Simulation summary

When Pb2SnCdSe4 (space group #6) is calculated with hybrid DFT (HSE06), the calculated band gap is 1.51 eV. We ran LDA+U on Au2CdSiTe4 (space group #121) and found that its average volume per atom is 29.5 Å^3/atom. When Cd4HgSTe4 (space group #160) is calculated with hybrid DFT (HSE06), the calculated minimum direct band gap is 0.727 eV and the directionally averaged hole effective mass (harmonic mean) is 0.196 m0. When Mg5SSeTe3 (space group #160) is calculated with hybrid DFT (HSE06), the calculated band gap is 2.52 eV. When Ta4C2SiGe (space group P-6m2) is calculated with PET-OMat-S (machine-learned potential), the K0 is 209 GPa. When Pt8Cu (space group #139) is calculated with vdW-DF3-opt1, the electronic DOS in a window of about ±0.2 eV centered on the Fermi energy is 1.295 states/eV per atom. When Cs2SiAsP (space group #46) is calculated with PBEsol+D3(BJ), the directionally averaged hole effective mass (harmonic mean) is 0.607 m0 and the energy relative to the composition-weighted average of Cs2SiP2 and Cs2SiAs2 in their Ibam forms is 1.944 meV/atom. We ran vdW-DF3-opt1 on Zr4TeSe3 (space group I4mm) and found that its electronic DOS in a window of about ±0.4 eV centered on the Fermi energy is 0.574 states/eV per atom and its energy relative to the composition-weighted average of ZrTe and ZrSe in their P4/nmm forms is 19.59 meV/atom. We ran rVV10 on 2H-MoTe2 (remark: doubtful) and found that its phonon thermal conductivity along the c-axis at 300 K is 2.344 W/(m K). In experiments on it, the thermal conductivity is 2.5 W/(m K) (single crystal, along c, 300 K, TDTR). We ran r2SCAN-L on LuAl (space group #221) and found that its average volume per atom is 21.2 Å^3/atom. When Pd4InGaAl4 (space group #12) (-2% uniaxial strain parallel to [001]) is calculated with hybrid DFT (HSE06), the calculated band gap is 0.00 eV. We ran HSE06+D3(BJ) on Mo2S2SeTe (space group Cm) (+2% biaxial strain in the (100) plane, other dimensions held) and found that its lowest zone-center optical phonon frequency (negative if imaginary) is 110.9 cm⁻¹. We ran SevenNet-0+D3(BJ) (machine-learned potential) on CsRbLiSb (space group P21/m) (remark: doubtful: it relaxed to a cell whose proportions differ from the given one's by over 8%) and found that its formation enthalpy is -0.44 eV per atom. We ran rev-vdW-DF2 on LiMgPtBi (space group #216) and found that its lowest zone-center optical phonon frequency (negative if imaginary) is 75.97 cm⁻¹. We ran HSE12s on ZrIn2Ga (space group #123) and found that its electronic DOS in a window of about ±0.2 eV centered on the Fermi energy is 0.343 states/eV per atom and its average vF is 7.035 10⁵ m/s. When MoSi2-type Ti2Pd (space group I4/mmm) (-0.75% uniaxial strain along [100]) is calculated with DFT (r2SCAN), the unit-cell edge length c is 9.970 Å, the ρ_calc is 7.041 g/cm3, the average nearest-neighbor distance is 2.731 Å, the minimum first-shell distance around Pd is 2.731 Å, the longest Pd bond length in the first coordination shell is 2.731 Å and the average lateral strain is 0.272 %. In the lab, unstrained Ti2Pd (C11b, I4/mmm) shows a = 3.09, c = 10.04 Å. We ran DFT (r2SCAN) on MnZnCo2Se4 (space group #111) and found that its electronic DOS in a window of about ±0.4 eV centered on the Fermi energy is 0.357 states/eV per atom and its DOS spin polarization near EF is -21.98 %. When Sb6S3Se2Te4 (space group Cm) (at 3 GPa) is calculated with PET-OMat-S+D3(BJ) (machine-learned potential), the lowest zone-center optical phonon frequency (negative if imaginary) is 45.59 cm⁻¹. We ran DFT (PBEsol) on Au2ZnGeTe4 (space group #82) (remark: without LO-TO splitting) and found that its ω_max(Γ) is 206 cm⁻¹. We ran hybrid DFT (HSE06) on Cs2GaCl5 (space group #107) and found that its calculated band gap is 4.93 eV. We ran rVV10+U on TiMnSn2O8 (space group #71) and found that its largest atomic spin magnetic moment is 3.049 μ_B. We ran hybrid DFT (HSE06) on tetragonal BaO2 (space group #139) (-0.75% uniaxial strain parallel to [001]) and found that its calculated minimum direct band gap is 3.718 eV. When BaLaCuS2Se (space group #63) is calculated with hybrid DFT (HSE06), the unit cell dimension a is 4.188 Å, the b is 13.81 Å, the unit-cell edge length c is 11.12 Å, the ρ_calc is 4.984 g/cm3, the average nearest-neighbor distance is 2.618 Å and the Se–neighbour distance averaged over the 2 closest atoms is 2.557 Å. We ran DFT (PBEsol) on Cr2InB2 (space group Cmmm) and found that its shear sound speed (polycrystalline) is 3.586 km s⁻¹ and its Debye temperature ΘD from the average sound velocity is 542.6 K. When CdHg3ZnS5 (space group #160) is calculated with DFT (r2SCAN), the average volume per atom is 24.5 Å^3/atom. When Ta2GaGe (space group R3m) is calculated with PET-OMAD-S (machine-learned potential), the K0 is 171 GPa. When In2BiSbS2 (space group Cm) is calculated with SevenNet-0+D3(BJ) (machine-learned potential), the formation enthalpy is -0.38 eV per atom. We ran DFT (r2SCAN) on moganite (SiO2) (remark: without LO-TO splitting) and found that its ω_max(Γ) is 1201 cm⁻¹. When SiO2 (rutile (stishovite), P42/mnm) is measured, the highest zone-centre phonon is 967 cm⁻¹ (Raman scattering). We ran GFN1-xTB (tight binding) on W4S3Se5 (space group #156) (remark: doubtful: it relaxed to a cell whose proportions differ from the given one's by over 8%) and found that its lowest zone-center optical phonon frequency (negative if imaginary) is 15.64 cm⁻¹. We ran DFT (r2SCAN) on Sr2P (space group #141) and found that its electronic DOS in a window of about ±0.2 eV centered on the Fermi energy is 0.779 states/eV per atom, its direction-averaged ωp is 1.512 eV, its Drude ħω_p (ab-plane component) is 1.480 eV, its intraband plasma energy for polarisation parallel to the c axis is 1.574 eV, its directionally averaged resistivity–mean free path product is 49.36 10⁻¹⁶ Ω m² and its basal-plane ρλ is 46.51 10⁻¹⁶ Ω m². We ran DFT (r2SCAN) on HfScCu (space group #107) (cell parameters taken from HfTiCu) and found that its basal-plane ρλ is 8.246 10⁻¹⁶ Ω m² and its ρλ along the c-axis is 18.92 10⁻¹⁶ Ω m². We ran DFT (PBEsol) on Y3Fe2Hg (space group #123) (remark: not the ground state) and found that its K0 is 69 GPa.